Task: estimate the PET-MAD-S 1.6+D3(BJ) (machine-learned potential) result for HfO8Zr3 (I-42m).
Answer: mean κ_lat (T = 300 K) 3.653 W/mK, 300 K lattice thermal conductivity (LTC) transverse to the c axis 4.226 W/mK, c-axis lattice thermal conductivity at 300 K 2.505 W/mK and directionally averaged lattice thermal conductivity at 300 K without isotope scattering 3.659 W/mK

Q: What does r²SCAN give for BaCd2O3 (P-3m1) (remark: doubtful: two programs disagree under PBEsol)?
A: The mean κ_lat (T = 300 K) is 2.875 W/mK, the 300 K lattice thermal conductivity (LTC) transverse to the c axis is 2.684 W/mK and the directionally averaged lattice thermal conductivity at 300 K without isotope scattering is 2.887 W/mK.

Task: estimate the PET-MAD-S 1.6 (machine-learned potential) result for Cu2PbSe4Zn (I-42m) (remark: metallic, and in good metals electrons carry most of the heat; the lattice part leaves out scattering by electrons, so may be too high).
Answer: mean κ_lat (T = 300 K) 4.446 W/mK, 300 K lattice thermal conductivity (LTC) transverse to the c axis 4.664 W/mK, c-axis lattice thermal conductivity at 300 K 4.010 W/mK and directionally averaged lattice thermal conductivity at 300 K without isotope scattering 4.475 W/mK

Task: estimate the PBEsol result for Bi2O2Se (I4/mmm) (remark: doubtful: two programs disagree under PBEsol).
Answer: mean κ_lat (T = 300 K) 2.813 W/mK, 300 K lattice thermal conductivity (LTC) transverse to the c axis 3.421 W/mK, c-axis lattice thermal conductivity at 300 K 1.598 W/mK and directionally averaged lattice thermal conductivity at 300 K without isotope scattering 2.833 W/mK
In the lab, it shows a thermal conductivity of 1 W/(m K) (polycrystal, 295 K, measured total), a thermal conductivity of 1.74 W/(m K) (single crystal, in the basal plane, 300 K, frequency-domain thermoreflectance) and a thermal conductivity of 0.92 W/(m K) (single crystal, along c, 300 K, frequency-domain thermoreflectance).

Q: What does PET-OMAD-S (machine-learned potential) give for Ga3AlSb4 (P3m1)?
A: The mean κ_lat (T = 300 K) is 22.69 W/mK, the 300 K lattice thermal conductivity (LTC) transverse to the c axis is 24.02 W/mK, the c-axis lattice thermal conductivity at 300 K is 20.01 W/mK and the directionally averaged lattice thermal conductivity at 300 K without isotope scattering is 23.06 W/mK.

Task: estimate the r²SCAN result for Ga3P2Sb (I-4m2) (+2.4% biaxial strain in the (001) plane).
Answer: mean κ_lat (T = 300 K) 24.72 W/mK, 300 K lattice thermal conductivity (LTC) transverse to the c axis 28.45 W/mK and directionally averaged lattice thermal conductivity at 300 K without isotope scattering 25.51 W/mK

Task: estimate the r²SCAN result for Mg2SSe (P4/nmm) (4 + 4 superlattice).
Answer: mean κ_lat (T = 300 K) 6.285 W/mK, 300 K lattice thermal conductivity (LTC) transverse to the c axis 6.765 W/mK, c-axis lattice thermal conductivity at 300 K 5.324 W/mK and directionally averaged lattice thermal conductivity at 300 K without isotope scattering 6.427 W/mK

Q: What does r²SCAN give for MgO2Sr (R-3m) (remark: doubtful)?
A: The mean κ_lat (T = 300 K) is 4.695 W/mK, the 300 K lattice thermal conductivity (LTC) transverse to the c axis is 4.002 W/mK, the c-axis lattice thermal conductivity at 300 K is 6.081 W/mK and the directionally averaged lattice thermal conductivity at 300 K without isotope scattering is 4.712 W/mK.